First-principles data

When AsCaIMg [No. 25] is calculated with PBE, the bulk modulus is 24 GPa.
We ran PBEsol on LaY3O6 [Cm] (+1.6% uniaxial strain along [001], other dimensions held) and found that its strain energy is 2.264 meV/atom and its uniaxial stress σ (positive in tension) is 3.478 GPa.
When B2NP [R3m] (+3% biaxial strain in the (0001) plane, other dimensions held) is calculated with SevenNet-0 (machine-learned potential), the lowest zone-centre optic mode frequency (negative when imaginary) is 269.5 cm-1.
When Ga2MnTi [No. 65] (+2.25% biaxial strain in the (001) plane, other dimensions held) is calculated with PBEsol (remark: doubtful), the strain energy is 11.19 meV/atom.
We ran B3LYP on orthorhombic GeS and found that its calculated direct gap Eg,dir is 2.586 eV. Experiment gives it a smallest direct gap of 1.6 eV (single crystal, room-temperature absorption).
We ran r2SCAN on Ge3HfO8 [No. 139] (on the lattice of HfZr3O8) (remark: doubtful) and found that its electronic density of states near the Fermi level (within about 0.4 eV) is 0.058 states/eV per atom.
When CoNiSi4 [No. 123] is calculated with r2SCAN, the electronic density of states near the Fermi level (within about 0.2 eV) is 0.167 states/eV per atom.
When ordered BaZr0.5Ti0.5O3 [No. 225] is calculated with PBEsol, the volume is 13.6 Å3/atom.
We ran optB88-vdW on ordered Mo0.5W0.5SSe [No. 187] and found that its calculated electronic band gap is 0.58 eV. Experimentally, Mo0.5W0.5SSe (alloy, P63/mmc) has an optical gap of 1.74 eV (nanostructure, UV-Vis absorbance).
When CoFe2Mn [No. 12] (-3.6% uniaxial strain along [100]) is calculated with PBE, the magnetic moment per atom is 2.03 Bohr magnetons per atom.
When NiPtSi2 [No. 31] (-3% biaxial strain in the (001) plane) is calculated with PBE, the lattice parameter along the a axis is 3.400 angstrom, the lattice parameter b is 5.248 angstrom, the cell length c is 6.044 angstrom, the calculated density is 9.546 g/cc, the mean nearest-neighbour (NN) spacing is 2.354 angstrom and the shortest bond length from Pt to its first coordination sphere is 2.343 angstrom.
We ran r2SCAN on CrVO4-type FeO4P (spins alternating (001) planes) and found that its volume is 10.8 Å3/atom. Experimentally, FeO4P (P3121) has a volume of 13.66 Å³/atom (293 K, diffraction).
When Ag4CuIn2Pd [No. 25] is calculated with r2SCAN, the electronic density of states near the Fermi level (within about 0.2 eV) is 0.302 states/eV per atom.
We ran PBEsol on Cd3SSe2 [No. 164] (at 3 GPa) (remark: doubtful) and found that its electronic density of states near the Fermi level (within about 0.2 eV) is 0.155 states/eV per atom.
We ran PBE+D3(BJ) on MoReS3Se [No. 156] (+1% biaxial strain in the (0001) plane) and found that its volume is 17.7 Å3/atom.
When GeSi2 [P3m1] is calculated with HSEsol, the calculated electronic band gap is 1.05 eV.
When ordered In0.75Sc0.25N [No. 156] is calculated with LAK, the calculated electronic band gap is 1.04 eV.
We ran MACE-MPA-0 (machine-learned potential) on Pb2S3Zn [No. 139] and found that its lowest zone-centre optic mode frequency (negative when imaginary) is -135.8 cm-1.
When ordered GeS1.5Te0.5 [No. 46] is calculated with MACE-MPA-0 (machine-learned potential), the volume is 21.9 Å3/atom.
We ran PBEsol on AgAl2NaS4 [No. 12] (at 1 GPa) and found that its calculated electronic band gap is 1.90 eV.
We ran PBE on C40 Si2V (-1.6% uniaxial strain along [11-20]) and found that its volume is 12.7 Å3/atom. When unstrained Si2V (P6422) is measured, the volume is 12.82 Å³/atom (diffraction).
When ordered ZnGe0.5Si0.5N2 [No. 7] is calculated with PET-OMat-S (machine-learned potential), the bulk modulus is 176 GPa.
We ran GFN1-xTB (tight binding) on ordered W0.25Mo0.75S2 [No. 25] (+2.4% biaxial strain in the (010) plane) (remark: doubtful: it relaxed to a cell whose proportions differ from the given one's by over 8%) and found that its volume is 18.3 Å3/atom.
When Li2Pt [P6/mmm] is calculated with PET-MAD-S 1.6 (machine-learned potential), the lowest zone-centre optic mode frequency (negative when imaginary) is -78.37 cm-1.